{"formula": "tetragonal MnCoNbSi₂", "sg": "I4̄m2, tetragonal", "xc": "PBEsol", "remark": "not the ground state", "bulk modulus [GPa]": 207}
{"formula": "MgGe6", "sg": "Cmcm", "xc": "PET-OMat-S (machine-learned potential)", "bulk modulus [GPa]": 47}
{"formula": "MnNi5", "sg": "Cmmm", "xc": "SevenNet-l3i5 (machine-learned potential)", "bulk modulus [GPa]": 171}
{"formula": "cubic MnRhCoAl", "sg": "F4̄3m, cubic", "xc": "r2SCAN", "bulk modulus [GPa]": 172}
{"formula": "tetragonal Mg₅RhCu", "sg": "P4/mmm, tetragonal", "xc": "PET-OMAD-S (machine-learned potential)", "bulk modulus [GPa]": 58}
{"formula": "tetragonal AgCu₂Cl₄", "sg": "P4̄2m, tetragonal", "xc": "GFN1-xTB (tight binding)", "bulk modulus [GPa]": 20}
{"formula": "CrNiCo4Al2", "sg": "R-3m", "xc": "PBEsol", "bulk modulus [GPa]": 207}
{"formula": "trigonal TeBiCl", "sg": "P3m1, trigonal", "experimental value": "TeBiCl (hexagonal layered low-pressure phase, P63mc): bulk modulus = 29 GPa (high-pressure powder XRD)", "xc": "HSE06+D3", "bulk modulus [GPa]": 17}
{"formula": "rhombohedral CrPt₂Al₄", "sg": "R3̄m, rhombohedral", "xc": "MACE-MPA-0 (machine-learned potential)", "bulk modulus [GPa]": 152}
{"formula": "In4BPAs4", "sg": "Imm2", "xc": "SevenNet-0 (machine-learned potential)", "bulk modulus [GPa]": 52}
{"formula": "tetragonal Ti₂CrIr₂NiAl₂", "sg": "P4̄m2, tetragonal", "xc": "PET-OMat-S (machine-learned potential)", "bulk modulus [GPa]": 194}
{"formula": "Ca6SiGeO2", "sg": "P4/mmm", "xc": "SevenNet-l3i5 (machine-learned potential)", "bulk modulus [GPa]": 70}